Simulation summary

rock-salt NbC [Fm-3m] | MS2 | formation energy -0.56 eV/atom; vs expt.: formation enthalpy -140.6 kJ/mol (face-centred cubic)
NbMn2 [P63/mmc] | revPBE+D3 | formation energy -0.19 eV/atom; vs expt.: formation enthalpy -45.04 kJ/mol (C14 Laves, MgZn2-type, 298 K, drop isoperibolic calorimetry in Ni bath)